Simulation summary

Calculations on MgZnO2 (Cmmm) with SCAN yield a volume per atom of 12.2 Å^3/atom.
Calculations on BaAl2Sn2 (Pnma) with r2SCAN yield a crystallographic density D_x of 4.89 g/cc, an atomization energy per atom of 3.53 eV per atom and an electronic density of states at the Fermi level N(E_F) of 0.141 per eV per atom.
Calculations on tetragonal ordered In0.5Ga0.5As (I-42d) with HSE06 with spin-orbit coupling yield a difference between the direct and fundamental band gaps (HSE06+SOC) of 0.00 eV and a HSE06 band gap reduction due to spin-orbit coupling of 0.12 eV.
With r²SCAN+rVV10, we obtain for orthorhombic ordered Cd0.2Zn0.8Te0.8S0.2 (Imm2) a modulus of rigidity (G) of 24 GPa and an E-modulus of 62 GPa.
With r²SCAN+U+rVV10, we obtain for rhombohedral ordered Na0.4Li0.6FeO2 (R-3m) a bulk modulus B_0 of 133 GPa.
Calculations on the (010) surface of Co2Ni3Zn2Ga2Ge2 (Immm) (slab: large) with RPBE yield an adsorption energy of COOH calculated with the RPBE functional of -0.59 eV, an adsorption energy of HCOO calculated with the RPBE functional of -0.85 eV and an E_ads(COOH) − E_ads(HCOO) (RPBE) of 0.25 eV.
With r²SCAN+rVV10, we obtain for orthorhombic AsON (I2_12_12_1) a total magnetic moment per atom of 0.00 μB/atom.
With r²SCAN+rVV10, we obtain for rhombohedral Hg11Cd15Te20Se6 (R3m) a modulus of rigidity (G) of 12 GPa and an E-modulus of 32 GPa.
With r²SCAN+rVV10, we obtain for tetragonal Hf2Ir2SnTe (P-4m2) a total magnetic moment per atom of 0.00 μB/atom.
Calculations on Va_Mn× in monoclinic Mg35Mn4GeO40 (Cm) (Mn-rich) with r²SCAN+U yield a formation enthalpy of -0.47 eV.
With HSE06 with spin-orbit coupling where it matters, averaged at 300 K, over all directions, we obtain for tetragonal PbI2 (lead iodide) (I4_1/amd) an average effective mass of holes with the HSE06 hybrid functional of 0.34 mₑ.
Calculations on the (110) surface plane of monoclinic MnCoSi2 (P2_1) with r2SCAN yield a surface energy σ of 1.90 J/m2.
Calculations on trigonal Li2ZrN2 (lithium zirconium nitride) (P-3m1) with r2SCAN yield a formation energy of -1.31 eV per atom.
Calculations on cubic Ag (silver) (Pm-3n) with r²SCAN+rVV10 yield a crystallographic density D_x of 10.25 g/cc, an E_hull (compound itself excluded from the hull) of 102 meV atom⁻¹, an atomization energy per atom of 3.07 eV per atom and an electronic density of states at the Fermi level N(E_F) of 0.26 per eV per atom. Experiment gives Ag (Fm-3m) a cohesive energy of 2.96 eV per atom (with the zero-point energy taken out). Experiment gives Ag (phase not stated) a density of 10.5 g/cm³ (293 K, cubic).
With the RPA on parting layers (on PBEsol's orbitals, with vdW-DF-cx's spacing and relaxation), we obtain for monoclinic PtTeO3 (P2_1/m) a RPA exfoliation energy of 44.8 meV/Å^2.
With r2SCAN, we obtain for the (011) surface plane of orthorhombic V3Be2Si (Cmcm) a surface energy σ of 3.08 J/m2.
With HSE06, we obtain for Ge6Si65Sb4 (R3) a calculated band gap of 0.48 eV.
Calculations on tetragonal ScTiN2 (I4_1/amd) with r2SCAN yield a formation energy of -2.04 eV per atom.
With r2SCAN, we obtain for rhombohedral CsVF6 (cesium hexafluorovanadate(V)) (R-3) a total magnetic moment per atom of 0.00 μB/atom.
With r2SCAN, we obtain for LiAgScInO4 (P21/m) a modulus of rigidity (G) of 36 GPa and an E-modulus of 97 GPa.
Calculations on orthorhombic Mo3Cr23Fe2Zn2 (Amm2) with PBEsol yield a volume per atom of 11.7 Å^3/atom.
With PBEsol, we obtain for the (21-30) surface of Hf5Ge3B (P63/mcm) a work function Φ of 4.40 eV.
With HSE06, we obtain for monoclinic TaNbO5 (Cc) a calculated band gap of 4.36 eV.
Calculations on tetragonal BaSr2AlO4F (I4/mcm) with r²SCAN+U ΔSCF, scaled to measurement yield an est. first 4f-to-5d transition energy of Ce(III) in absorption of 3.39 eV.
Calculations on triclinic W3PoTe12O48 (P1) with r²SCANh yield a calculated band gap of 2.69 eV.
Calculations on the (3-2-12) surface plane of rhombohedral ordered Hg0.25Cd0.75Te2 (R-3) with r²SCAN+rVV10 yield a surface energy σ of 0.39 J/m2.
Calculations on orthorhombic AlZr6N4 (Cmcm) with r2SCAN yield a formation energy of -1.51 eV per atom.
With HSE06, we obtain for monoclinic ordered TbGa0.5Al0.5O3 (P2_1/c) a formation energy of -3.15 eV per atom.
With r2SCAN, we obtain for tetragonal La12ThAl3N6 (P4/mmm) an E_hull (compound itself excluded from the hull) of 28 meV atom⁻¹ and an electronic density of states at the Fermi level N(E_F) of 0.47 per eV per atom.
With r²SCAN+U, we obtain for WTeO6 (P21/c) a formation energy of -1.61 eV per atom.
With r²SCAN+rVV10, we obtain for NaLiBi2Te2Se2 (R-3m) a bulk modulus B_0 of 37 GPa.
Calculations on the (0001) surface plane of hexagonal V2Mo4N7 (P6_3/mcm) with r2SCAN yield a surface energy σ of 3.89 J/m2.